Task: estimate the r2SCAN result for PtAu7In2 [Cmmm] (no spin).
Answer: density 16.77 g/cm3, cohesion energy 3.58 eV per atom and density of states at the Fermi energy 0.353 per eV per atom

Task: estimate the r²SCAN+rVV10 result for Bi2Hg3S2Cl8 [C2/m].
Answer: average volume per atom 26.5 Å³/atom
As measured, it has a volume of 26.40 Å³/atom (293 K, diffraction).

Q: What does r²SCAN+rVV10 give for hexagonal Mo2NbCsS6 [P-62m, hexagonal]?
A: The bulk elastic modulus is 47 GPa.

Q: What does r2SCAN give for CaLuTa2N4 [Pnnm]?
A: The density is 11.23 g/cm3, the signed distance to the hull of all other phases (positive above) is 24 meV atom⁻¹, the cohesion energy is 6.75 eV per atom and the density of states at the Fermi energy is 0.28 per eV per atom.

Q: What does PBE give for KWO3 [Pm-3m]?
A: The bulk elastic modulus is 203 GPa.

Task: estimate the PBE result for cubic InPdIrMg [F-43m, cubic].
Answer: formation enthalpy -0.44 eV per atom

Q: What does r²SCAN+rVV10 give for Ag2CrS3 [Cmc21]?
A: The average volume per atom is 20.6 Å³/atom.

Q: What does r2SCAN give for hexagonal InZnLa [P63/mmc, hexagonal]?
A: The magnetic moment per atom is 0.00 μ_B/atom.

Q: What does r2SCAN give for hexagonal Os3Mn [P-6m2, hexagonal]?
A: The average volume per atom is 14.0 Å³/atom.

Q: What does HSEsol give for trigonal SnRb2As2S6 [P-3, trigonal]?
A: The average volume per atom is 26.3 Å³/atom.

Q: What does r2SCAN give for hexagonal CoMnSi?
A: The average volume per atom is 11.8 Å³/atom.
As measured, CoMnSi (Pnma) has a volume of 12.27 Å³/atom (diffraction).

Task: estimate the HSEsol result for Ba3SnO5 [I4/mcm].
Answer: average volume per atom 17.8 Å³/atom

Task: estimate the r2SCAN result for trigonal GaInBaH2 [P3m1, trigonal].
Answer: density 5.53 g/cm3, signed distance to the hull of all other phases (positive above) 3 meV atom⁻¹ and density of states at the Fermi energy 0.04 per eV per atom

Q: What does r2SCAN give for hexagonal CuPt3NiCo [P-6, hexagonal]?
A: The average volume per atom is 13.6 Å³/atom.

Task: estimate the HSE06 result for trigonal Ta2TlCsS6 [P3m1, trigonal].
Answer: calculated smallest direct band-gap energy Eg,dir 0.88 eV

Task: estimate the r2SCAN result for rhombohedral TaRbF6 [R-3, rhombohedral].
Answer: clamped-ion permittivity ε∞ computed with the r2SCAN functional 2.19